First-principles data

When Mg2PtPd in Fm-3m (-0.5% uniaxial strain along [111]) is calculated with DFT (PBE), the volume is 16.0 Å3/atom.
We ran PET-OMat-S (machine-learned potential) on Co₂PtNiAs₂ (cobalt platinum nickel arsenide) in P6̄2m and found that its volume is 13.3 Å3/atom.
When Li₄NbO₄ (lithium niobium oxide) in I4/m (+1.5% uniaxial strain parallel to [100]) is calculated with DFT (PBEsol), the volume is 10.6 Å3/atom.
When GeMo₂SnTe₆ in R3 (-0.5% (0001) biaxial strain) is calculated with rev-vdW-DF2, the volume is 28.9 Å3/atom.
When ZrTi₄V₂N₇ (zirconium titanium vanadium nitride) in R3m (+2% (0001) biaxial strain) is calculated with PET-OMat-S (machine-learned potential), the volume is 9.9 Å3/atom.
When WS₃ (tungsten sulfide) in P6/mmm (at a pressure of 4 GPa) is calculated with DFT (PBEsol), the volume is 26.0 Å3/atom.
We ran SevenNet-l3i5 (machine-learned potential) on In₂GeSiO₇ in Cm (+2% (010) biaxial strain) and found that its volume is 13.1 Å3/atom.
We ran r2SCAN meta-GGA on TiTa₇Al₂C₆ (titanium tantalum aluminum carbide) in P3m1 (-1.5% (0001) biaxial strain) and found that its volume is 12.5 Å3/atom.
When HfTa₂Si₆ (hafnium tantalum silicide) in C222 is calculated with PET-OMat-S (machine-learned potential), the volume is 15.2 Å3/atom.
When ScNbZr₂F₆ (scandium niobium zirconium fluoride) in Amm2 is calculated with rVV10, the volume is 15.7 Å3/atom.
When ordered Ta₁.₅Nb₁.₅Si₂ in Amm2 (+0.8% (001) biaxial strain) is calculated with r2SCAN meta-GGA, the volume is 16.0 Å3/atom.
We ran DFT (PBE) on MgMnSe2 in Cm (+1% biaxial strain in the (001) plane) and found that its volume is 26.6 Å3/atom.
We ran PET-OMAD-S (machine-learned potential) on SnSi2Ge3 in I-4m2 (+1.5% biaxial strain in the (001) plane) and found that its volume is 23.8 Å3/atom.
When LaLi₂InO₄ (lanthanum lithium indium oxide) in C2/m (at a pressure of 10 GPa) is calculated with DFT (PBEsol), the volume is 11.3 Å3/atom.
When CdMnAsCl in R3m (+2% (101̄0) biaxial strain) is calculated with PET-OMat-S (machine-learned potential) (remark: not the ground state), the volume is 28.1 Å3/atom.
We ran DFT-LDA on TeSe in P3₂21 (-0.8% (0001) biaxial strain) and found that its volume is 27.1 Å3/atom.
We ran MACE-MPA-0 (machine-learned potential) on ordered Sn₀.₅Si₀.₅O₂ in C2/m (-1% (100) biaxial strain) and found that its volume is 20.4 Å3/atom.
When BaSrZr₂O₆ (barium strontium zirconium oxide) in Amm2 (-1% (001) biaxial strain) is calculated with MACE-MPA-0 (machine-learned potential), the volume is 14.9 Å3/atom.
In the lab, CsI (Pm-3m) shows a volume of 47.62 Å³/atom (diffraction). When CsI (cesium iodide) in Fm3̄m is calculated with PET-MAD-S 1.6 (machine-learned potential), the volume is 58.6 Å3/atom.
We ran DFT-LDA on Zr2AgCuSi4 in P-4m2 and found that its volume is 15.5 Å3/atom.
We ran DFT (PBEsol) on ordered Sn₀.₆₂₅Ge₀.₃₇₅ in Cm (Cm ordering, 38% unlike pairs) and found that its volume is 30.0 Å3/atom.
Experiment gives Sn (I41/amd) a volume of 27.06 Å³/atom (298 K, diffraction). We ran DFT (PBEsol) on BC8 Sn and found that its volume is 31.4 Å3/atom.
We ran DFT (PBEsol) on ordered CdSe₀.₅Te₀.₅ in Ima2 and found that its volume is 31.2 Å3/atom.
When PtCu₂O₄ (platinum copper oxide) in I4₁/a is calculated with DFT (PBEsol), the volume is 10.6 Å3/atom.
When Ti₃Mo₂Cu₅ intermetallic in P3m1 is calculated with r2SCAN meta-GGA, the volume is 14.2 Å3/atom.
When Li₄NiPdAs₄ (lithium nickel palladium arsenide) in C2/m is calculated with DFT-LDA, the volume is 16.6 Å3/atom.
When BaCuSeF in P4/nmm is calculated with PET-MAD-S 1.6 (machine-learned potential), the volume is 20.4 Å3/atom.
When GaAl2P2As in P3m1 is calculated with GFN1-xTB (tight binding), the volume is 21.9 Å3/atom.
As measured, unstrained CuInO2 (R-3m) has a volume of 13.60 Å³/atom (diffraction). When delafossite CuInO₂ (+2.25% (0001) biaxial strain) is calculated with r2SCAN meta-GGA, the volume is 14.1 Å3/atom.
We ran DFT (PBEsol) on Zn6SeS2Te3 in P31m (-1.6% biaxial strain in the (0001) plane) and found that its volume is 23.4 Å3/atom.
When K₂LiFeH₆ (potassium lithium iron hydride) in P4/mmm is calculated with AM05, the volume is 11.4 Å3/atom.
In the lab, unstrained CsLaNb2O7 (P4/mmm) shows a volume of 15.49 Å³/atom (296 K, diffraction). We ran PET-MAD-S 1.6 (machine-learned potential) on CsLaNb₂O₇ (cesium lanthanum niobium oxide) in P4/mmm (-2% uniaxial strain parallel to [100]) and found that its volume is 15.5 Å3/atom.